Formula	Symmetry	Theory	Remark	Result	expt.
Ac2O3	Cmcm, No. 63	hybrid DFT (HSE06)	-	calculated min. direct gap 4.83 eV	-
NaBiO2	C2/c, No. 15	r²SCAN+rVV10	-	calculated min. direct gap 1.40 eV	-
Tl2MoO4	C2	r²SCAN+U	-	calculated min. direct gap 3.64 eV; calculated Eg (with SOC) 3.34 eV	-
Mg2Mn(CN2)3	P-3m1, No. 164	hybrid DFT (HSE06)	-	calculated min. direct gap 4.16 eV	-
CaIn2SbAs	P-3m1, No. 164	HSE06+D3	-	calculated min. direct gap 0.35 eV; density 5.54 g/cm3; signed distance to the hull of all other phases (positive above) 23 meV/atom	-
SmHgW2O8	P-1, No. 2	r²SCAN+rVV10	4f levels left out	calculated min. direct gap 3.36 eV	-
Ba2CrOsO6	Fm-3m, No. 225	hybrid DFT (HSE06)	-	calculated min. direct gap 3.08 eV	-
SrZn(CN2)2	I41/acd, No. 142	r²SCANh	-	calculated min. direct gap 4.88 eV; density 3.78 g/cm3	-
In16O17	I-4m2, No. 119	hybrid DFT (HSE06)	-	calculated min. direct gap 0.99 eV	-
AgScTe2	P3m1, No. 156	hybrid DFT (HSE06)	-	calculated min. direct gap 1.80 eV	-
B8 BaO	-	hybrid DFT (HSE06)	-	calculated min. direct gap 3.84 eV	BaO (NaCl type, Fm-3m): smallest direct gap 3.98 eV (single crystal, 2 K, direct gap at X point)
SrMn(CO3)2	R-3c, No. 167	r²SCAN+U	-	calculated min. direct gap 4.38 eV	-
Te8S	C2, No. 5	hybrid DFT (HSE06)	-	calculated min. direct gap 0.89 eV	-
MgCd2Sb6	F222, No. 22	hybrid DFT (HSE06)	-	calculated min. direct gap 0.69 eV	-
CuO	P42/mmc, No. 131	r²SCAN+U	-	calculated min. direct gap 1.36 eV	-
Ca3Fe2O7	P21, No. 4	hybrid DFT (HSE06)	-	calculated min. direct gap 0.62 eV	-
GaGe2SbTe6	P312, No. 149	hybrid DFT (HSE06)	-	calculated min. direct gap 1.03 eV	-
SrTiSiO5	C2/c, No. 15	PBE0	-	calculated min. direct gap 5.41 eV; density 4.17 g/cm3	-
Cs2Hg2ZnTe4	Ibam	hybrid DFT (HSE06)	-	calculated min. direct gap 2.10 eV; calculated Eg (with SOC) 1.66 eV	-
ScGeAsTe4	Pnma, No. 62	hybrid DFT (HSE06)	-	calculated min. direct gap 0.59 eV	-
AgTiO(AsO4)	Pna21	hybrid DFT (HSE06)	-	calculated min. direct gap 4.08 eV	-
LiCu5HfWTe8	Imm2	hybrid DFT (HSE06)	-	calculated min. direct gap 1.32 eV; density 6.25 g/cm3	-
CuNb3O8	P-1, No. 2	hybrid DFT (HSE06)	-	calculated min. direct gap 1.87 eV	CuNb3O8 (P21/c): smallest direct gap 1.45 eV (powder, optical absorption edge)
Ca2TiO4	I4/mmm, No. 139	B3LYP	-	calculated min. direct gap 4.05 eV; density 3.61 g/cm3; signed distance to the hull of all other phases (positive above) 111 meV/atom	-
Ge5P6	C2/m, No. 12	hybrid DFT (HSE06)	-	calculated min. direct gap 1.27 eV; density 3.25 g/cm3; signed distance to the hull of all other phases (positive above) 26 meV/atom	-
NaCdSb	Pnma, No. 62	hybrid DFT (HSE06)	-	calculated min. direct gap 0.61 eV	-
AlBO3	P21/c	r²SCANh	-	calculated min. direct gap 8.25 eV; density 3.72 g/cm3; signed distance to the hull of all other phases (positive above) 39 meV/atom	-
ZnGa4Se5	P3m1, No. 156	HSE06+D3	-	calculated min. direct gap 1.12 eV; calculated Eg (with SOC) 1.09 eV; density 5.28 g/cm3; signed distance to the hull of all other phases (positive above) 69 meV/atom	-
spinel Li2NiGe3O8	-	r²SCAN+U	-	calculated min. direct gap 3.77 eV	-
double perovskite Ba2MgUO6	-	hybrid DFT (HSE06)	-	calculated min. direct gap 3.95 eV	-
Ba3Bi2	Pnma	hybrid DFT (HSE06)	-	calculated min. direct gap 0.69 eV	-
Ta2V4O9	P3c1, No. 158	r²SCANh	-	calculated min. direct gap 1.92 eV; calculated Eg (with SOC) 1.55 eV; density 7.15 g/cm3; signed distance to the hull of all other phases (positive above) 6 meV/atom	-